pyrite-type palladium difluoride, (001) face, film 10.5 angstroms in thickness by GGA-PBEsol (remark: doubtful: the cells may differ in a second way, such as a distortion that only some of them made, so their differences needn't come from the stated change) → E_surf -0.19 J/m^2
WSnTe4 (Imma) by PET-OMAD-S (machine-learned potential) → formation energy per atom 0.03 eV/atom
copper antimony disulphide (CuSbS2) (Pmn21, orthorhombic), (100) face, film 7.7 angstroms in thickness by GGA-PBEsol → E_surf 0.23 J/m^2
MoSeTe (P-3m1, trigonal), two-dimensional crystal, 2L by rev-vdW-DF2 → valence band maximum below the vacuum level 5.66 eV
zinc telluride (ZnTe), slab cut parallel to the (110) plane, approximately 9 Å thick by HSE06@PBE → calculated lowest direct band-gap energy E_dir 2.526 eV
CrB-type ThIr by r²SCAN (remark: doubtful: the average over energy may be far from the value at the Fermi level itself, and can even change the other way) → mean density of states in a window of roughly ±0.4 eV centred on EF 0.559 states/eV per atom
CoNiSi2 (Pmc21, orthorhombic), (010) face, film 11.5 angstroms in thickness by GGA-PBEsol → mean density of states in a window of roughly ±0.2 eV centred on EF 0.489 states/eV per atom
rosiaite-type calcium metaantimonate, (11-20) face, film 7.9 angstroms in thickness by PBE+D3 (remark: doubtful: it includes the strain energy of another functional's geometry) → E_surf 1.49 J/m^2
WMoO6 (Pc, monoclinic), Cl-on-O substitution (ClO) (site 3 of 6), 8.33% Cl doping by GGA-PBE (remark: doubtful: the moment doesn't fit the electron count, so bands are partly filled on this k-mesh) → M_tot per cell 0.520 μ_B, highest spin magnetic moment among all atomic sites 0.156 μ_B
Ti3MoAl8 (Imm2, orthorhombic) by GGA-PBEsol → lattice parameter along the a axis 3.898 Å, b-axis lattice constant 3.920 Å, unit cell dimension c 24.07 Å
Cs2IBr (I4/mmm, tetragonal), Se-on-Br substitution (SeBr), (001)-oriented, in-plane biaxial strain of -0.8%, 1 of 8 sites doped by GGA-PBEsol → M_tot per cell 1 μ_B, highest spin magnetic moment among all atomic sites 0.329 μ_B
Si2CGe (P3m1, trigonal), (11-20) face, film 6.8 angstroms in thickness by GGA-PBE → calculated energy gap 0.16 eV
CoVTe4 (P-6m2, hexagonal), Mo-on-vanadium substitution (Mo_{V}), 1-in-4 replacement by LDA → mean density of states in a window of roughly ±0.4 eV centred on EF 0.729 states/eV per atom, DOS spin polarization near EF -7.62 %, M_tot per cell 1.415 μ_B, highest spin magnetic moment among all atomic sites 0.534 μ_B
InGaPAs (Cm, monoclinic), Si-on-P substitution (SiP) (next to 2 Ga and 2 In), 11.1% Si doping by GGA-PBE → lattice parameter along the a axis 13.72 Å, b-axis lattice constant 4.121 Å, unit cell dimension c 11.76 Å, mean dopant–neighbour distance over the 4 closest atoms 2.507 Å, relative change in volume per atom 0.209 %
PbBr2 (P3m1), sheet, 2 layers by rVV10 → electron affinity (EA) 4.57 eV
chromium silicon tritelluride (CrSiTe3) (R-3, rhombohedral) by r2SCAN+D3(BJ) → magnetization M 0.60 μ_B/atom; vs measured: saturation moment per atom = 0.572 μB (single crystal, 2 K, SQUID magnetometry)